Calculated properties

## (010) H2PbAlO2F3 surface (P-1), 11.6 Å slab
HSE12+SOC results
theoretical band gap: 5.43 eV

## La2Cu2O5 (P42/m), Zr-for-La substitution (Zr_La), site fraction 1/8
hybrid DFT (HSE06) results
remark: doubtful: the cells may differ in a second way, such as a distortion that only some of them made, so their differences needn't come from the stated change
ΔE_sub: -0.64 eV

## Ca2Ir4ZnP3 (P-4m2), neutral vacant Ir site (Va_Ir) (site 3 of 3), 30-site supercell, all Δμ = 0 relative to the elemental phases
SG4 results
remark: doubtful: it includes the strain energy of another functional's geometry
E_form: 0.04 eV

## AgAl6 (I4/mmm)
MACE-MPA-0 (machine-learned potential) results
volume: 16.6 Å³/atom

## Sc2HfRu3 (P-3m1), Ni-for-Ru substitution (Ni_Ru) (next to 1 Hf and 7 Sc), site fraction 1/18
PET-OMat-S (machine-learned potential) results
ΔE_sub: -0.20 eV

## Ag3PS4 (Pmn21), Si substituting for S (site 2 of 3), 1 in 16
hybrid DFT (HSE06) results
remark: doubtful
theoretical max. energy gap near E_F: 0.632 eV
experiment: undoped Ag3PS4 (Pmn21): band gap = 2.43 eV (powder, diffuse reflectance)

## YMnB4 (Pbam), Ni-for-Mn substitution (Ni_Mn), site fraction 1/8
DFT (r2SCAN) results
mean density of states in a window of roughly ±0.4 eV centred on E_F: 0.234 states/eV per atom
spin polarisation of the electronic states near the Fermi level: 9.15 %
total magnetic moment per cell: 13.13 μ_B
largest local spin magnetic moment μ_spin: 2.412 μ_B

## (110) fluorite NpO2 surface, 3.8 Å slab
DFT (r2SCAN) results
largest local spin magnetic moment μ_spin: 2.997 μ_B

## In4NPAs2 (Pmm2), Al-for-In substitution (Al_In) (next to 1 N), site fraction 1/16
PET-OMat-S (machine-learned potential) results
ΔE_sub: -1.04 eV

## (101) ScV2Ga4 surface (I4/mmm), 4.0 Å slab
WC results
workfunction: 4.64 eV

## Nb2RuSi2 (P4/mbm), (100) surface, 6.1 Å film
PET-MAD-S 1.6 (machine-learned potential) results
surface energy γ: 2.69 J m⁻²

## Sr3Ca4Zn (P4/mmm), (110) surface, 11.0 Å film
DFT (r2SCAN) results
surface energy γ: 0.43 J m⁻²

## Cd4Zn2S5Te (Cm), neutral vacant Cd site (Va_Cd) (site 1 of 4), 24-site supercell, all Δμ = 0 relative to the elemental phases
r2SCAN+D3(BJ)-ATM results
remark: doubtful: it includes the strain energy of another functional's geometry
E_form: 3.92 eV

## TiCoAl (Cmcm)
EAM (force field) results
remark: doubtful: it relaxed to a cell whose proportions differ from the given one's by over 8%
lowest ω_opt(Γ) (< 0 if imaginary): 130.8 cm⁻¹

## Ba4PbAt4, slab cut parallel to the (001) plane, thickness ≈ 11 Å, indices referred to the ordered cell
DFT (PBEsol) results
theoretical E_g (direct): 0.350 eV

## TiTa5C3 (R3), neutral vacant Ta site (Va_Ta) (site 2 of 3), 36-atom host supercell
hybrid DFT (HSE06) results
mean density of states in a window of roughly ±0.4 eV centred on E_F: 0.347 states/eV per atom

## (100) NbW2Mo8 surface (C2/m), 11.2 Å slab
vdW-DF2 results
mean density of states in a window of roughly ±0.2 eV centred on E_F: 0.829 states/eV per atom

## SrBiO3 (C2/c), Sn substituting for Bi (site 2 of 2), 1 in 8
rev-vdW-DF2 results
theoretical max. energy gap near E_F: 0.603 eV
theoretical HOMO-LUMO energy gap ΔE_HL: 0.000 eV

## Sr2SnGe2 (P4/mbm), neutral vacant Sn site (Va_Sn), 30-atom host supercell
r2SCAN+SOC results
mean density of states in a window of roughly ±0.4 eV centred on E_F: 0.475 states/eV per atom

## (001) pyrite-type SnN2 surface, 10.2 Å slab
hybrid DFT (HSE06) results
IP: 4.50 eV

## WAl3 (Pmm2), neutral vacant Al site (Va_Al) (site 1 of 3), Al-rich environment, 32 atoms per supercell
OFR2 results
remark: doubtful: it includes the strain energy of another functional's geometry
E_form: 1.18 eV

## Pb2Bi2S3Po2 (P-3m1), Sb substituting for Po, 1 in 8
r2SCAN+rVV10 results
remark: doubtful
ΔE_sub: 1.00 eV

## ordered Cd0.5Zn0.5S0.75Se0.25 (R3m)
Stillinger-Weber (force field) results
lowest ω_opt(Γ) (< 0 if imaginary): 63.03 cm⁻¹

## IrCo4Pt (P-3m1)
hybrid DFT (HSE06) results
remark: doubtful: it includes the strain energy of another functional's geometry
E_f: -0.11 eV atom⁻¹